First-principles data

Calculations on Co2 Ni1 P2 Rh1 in P-62m (at 15 GPa) with GGA-PBE yield a lattice constant a of 5.970 Å, a lattice constant c of 6.378 Å, a density of 8.639 g/cm³, a mean distance to the nearest neighbour of 2.242 Å, a shortest distance from Co to its first shell of neighbours of 2.323 Å and a longest distance from Co to its first shell of neighbours of 2.822 Å.
With r²SCAN, we obtain for L12 Pt3Sn in Pm-3m (at 5 GPa) a lattice constant a of 4.001 Å, a density of 18.25 g/cm³, a mean distance to the nearest neighbour of 2.829 Å, a shortest distance from Sn to its first shell of neighbours of 2.829 Å, a longest distance from Sn to its first shell of neighbours of 2.829 Å and a change in volume of -2.093 %. When Pt3Sn (ordered Cu3Au type, Pm-3m) at ambient pressure is measured, a = 3.993 Å.
With GGA-PBEsol, we obtain for SiO2 in Pccn (-0.8% biaxial strain in the (100) plane) a lattice constant a of 4.766 Å, a lattice constant b of 8.028 Å, a lattice constant c of 8.568 Å, a density of 2.435 g/cm³, a mean distance to the nearest neighbour of 1.612 Å and a shortest distance from Si to its first shell of neighbours of 1.606 Å. Measurements on unstrained SiO2 (hexagonal quartz-like) find a density of 2.65 g/cm³.
Calculations on ordered Ge0.5Si0.5O2 in P21212 with GGA-PBE yield a lattice constant a of 4.245 Å, a lattice constant b of 4.697 Å, a lattice constant c of 5.265 Å, a density of 5.212 g/cm³, a mean distance to the nearest neighbour of 1.828 Å and a shortest distance from Si to its first shell of neighbours of 1.802 Å.
Calculations on Au3 Rb3 Sb2 in R-3m with GGA-PBE yield a lattice constant a of 6.636 Å, a lattice constant c of 22.01 Å, a density of 6.475 g/cm³ and a mean distance to the nearest neighbour of 3.097 Å. In experiments on it, a = 6.443, c = 21.69 Å (cell listed by Materials Cloud).
Calculations on In1 O4 Sc1 Zn1 in R3m with GGA-PBEsol yield a lattice constant a of 3.392 Å, a lattice constant c of 26.36 Å, a density of 5.483 g/cm³ and a mean distance to the nearest neighbour of 2.025 Å.
Calculations on NbP (niobium phosphide) in P-6m2 (+0.75% biaxial strain in the (0001) plane) with GGA-PBEsol yield a lattice constant a of 3.316 Å, a lattice constant c of 3.302 Å, a density of 6.543 g/cm³, a mean distance to the nearest neighbour of 2.528 Å, a shortest distance from P to its first shell of neighbours of 2.528 Å and a longest distance from P to its first shell of neighbours of 2.528 Å. Experimentally, unstrained NbP (tetragonal, I41md) has a density of 6.5 g/cm³ (298 K).
With GGA-PBEsol, we obtain for β-Cu2P2O7 in C2/m (remark: not the ground state) a lattice constant a of 6.970 Å, a lattice constant b of 8.126 Å, a lattice constant c of 4.587 Å, a density of 4.104 g/cm³, a mean distance to the nearest neighbour of 1.603 Å and a β of the conventional cell of 110.4 °. Measurements on Cu2P2O7 (C2/c) find a density of 4.15 g/cm³.